Computed values

crystal	symmetry	case	method	remark	result	experimental value
In3GaP4 (indium gallium phosphide)	R3m, no. 160	uniaxial [0001] strain of +3%	GGA-PBEsol	-	volume per atom 24.5 Å³/atom	-
VWSSe3	P3m1, no. 156	-	MACE-MPA-0 (machine-learned potential)	doubtful: it includes the strain energy of another functional's geometry	ΔH_f -0.65 eV atom⁻¹	-
SnSi4Ge5	I-4, no. 82	uniaxial [001] strain of +0.8%	GGA-PBEsol	-	volume per atom 22.7 Å³/atom	-
LaFeO3 (lanthanum iron oxide)	Pm-3m, no. 221	pressure: 20 GPa	GGA-PBEsol	-	net magnetic moment μ 0.49 Bohr magnetons per atom	LaFeO3 (orthorhombic perovskite, Pnma) at ambient pressure: saturation moment per atom = 0.0088 μB (single crystal, in a saturating field, weak ferromagnetic moment of canted antiferromagnet)
GeSc2Se2Te2	P1, no. 1	-	HSE	doubtful: it includes the strain energy of another functional's geometry	energy difference ΔE with respect to the Imm2 ordered configuration 26.93 meV per atom	-
zinc-blende InP	F-43m	+2% biaxial strain in the (001) plane	GGA-PBE	-	calculated min. direct gap 0.199 eV	unstrained InP (cubic (-43m), F-43m): band gap = 1.35 eV
intermetallic CaMn5Ir2	Amm2, no. 38	-	GGA-PBE	-	net magnetic moment μ 2.37 Bohr magnetons per atom	-
Nb5C2N3	R-3m, no. 166	pressure: 8 GPa	GGA-PBEsol	-	volume per atom 10.5 Å³/atom	-
TiZrSeS3O2	-	two-dimensional (2D) nanosheet	HSE	-	calculated min. direct gap 1.617 eV	-
ScHfCu2	P4/mmm	-	GGA-PBEsol	-	frequency of the lowest Γ-point optical mode (negative values denote imaginary frequencies) 108.4 cm^-1	-
AlNO4	P3121, no. 152	-	GGA-PBEsol	-	m_e* 0.55 m_e	-
LiCo2Al3O8	R3m	-	PBE+U	-	volume per atom 9.5 Å³/atom	-
Li2AuGe (lithium gold germanide)	F-43m, no. 216	pressure: 1.5 GPa	GGA-PBEsol	-	average DOS within approximately ±0.2 eV of the Fermi level 0.249 states/eV per atom; average v_F 9.971 10⁵ m/s	-
S	P3121, no. 152	-	PET-OMat-S (machine-learned potential)	-	frequency of the lowest Γ-point optical mode (negative values denote imaginary frequencies) 29.63 cm^-1	-
Al3P2As	P3m1, no. 156	uniaxial [1-100] strain of +0.75%	PBE0@PBE	-	calculated min. direct gap 3.162 eV	-
Cu3PAs	Pmm2, no. 25	-	GGA-PBE	-	calculated E_gap 0.00 eV	-
orthorhombic PbBaO3	-	-1.5% [100] uniaxial strain, lateral dimensions fixed	r²SCAN	doubtful: the gap is so narrow that the bands may be inverted	m_e* 0.50 m_e	-
β-Y2Si2O7	-	-	PET-OMat-S (machine-learned potential)	-	volume per atom 13.3 Å³/atom	volume = 12.92 Å³/atom (280 K, diffraction)
Hf3Zr5N8	P-6m2	P-6m2 order with 12% unlike pairs	MACE-MPA-0 (machine-learned potential)	-	energy relative to the P-6m2 ordering with 38% unlike pairs 4.554 meV per atom	-
ReHfS2Se2	P-6m2, no. 187	+3.6% biaxial strain parallel to (0001)	MS2	-	average DOS within approximately ±0.2 eV of the Fermi level 0.341 states/eV per atom	-
K2TaBiO6 (potassium tantalum bismuth oxide)	P4/mmm, no. 123	-	r²SCAN	-	average DOS within approximately ±0.2 eV of the Fermi level 0.169 states/eV per atom	-
AgNaGeS3	P21, no. 4	-	GGA-PBE	doubtful	hole eff. mass (directional harmonic avg.) 1.350 m_e	-
H-LaBO3	P21/m	+1% uniaxial strain along [001]	PBE+D3	-	hole eff. mass (directional harmonic avg.) 1.443 m_e; elastic strain energy 0.289 meV per atom; axial stress under uniaxial loading (tensile positive) 0.687 GPa	-
WMo7N8 (tungsten molybdenum nitride)	Cm, no. 8	+1.5% biaxial strain parallel to (010)	r²SCAN	-	distance from Mo to its farthest first-shell neighbor 2.301 angstrom; lattice strain Δd/d_0 of the (010) planes -0.908 %	-
SiGe	Cm, no. 8	-	GGA-PBEsol	-	ΔH_f 0.01 eV atom⁻¹	-
Mg3Cu2P2S	P4/mmm	-	AM05	-	ΔH_f -0.55 eV atom⁻¹	-
CsCl-type AlNi	-	-	PW91	-	volume per atom 12.1 Å³/atom	volume = 11.96 Å³/atom (diffraction)
NaNiO2 (sodium nickel oxide)	P21/c, no. 14	+3% biaxial strain parallel to (001)	PET-OMat-S (machine-learned potential)	-	elastic strain energy 11.03 meV per atom; mean in-plane normal stress in the tension-positive convention 5.476 GPa	-
Hf2SnSiO8	I-4m2	-	GGA-PBEsol	-	bulk modulus B_0 208 GPa	-
rhombohedral Sb	R-3m	-	WC	doubtful: the k-mesh, or the interpolation on it, may be too coarse	average DOS within approximately ±0.2 eV of the Fermi level 0.071 states/eV per atom	-
intermetallic FeCoPtNi	Pmmm, no. 47	+1.6% biaxial strain in (001), no Poisson relaxation	GGA-PBE	-	⟨d_NN⟩ 2.621 angstrom; shortest Pt–X distance (X in the first shell) 2.621 angstrom; distance from Pt to its farthest first-shell neighbor 2.636 angstrom	-
intermetallic Ti3W2Al11	P4mm, no. 99	-	EAM (force field)	-	elastic stiffness c44 31.69 GPa; Poisson's ratio ν_H in the Hill approximation 0.350	-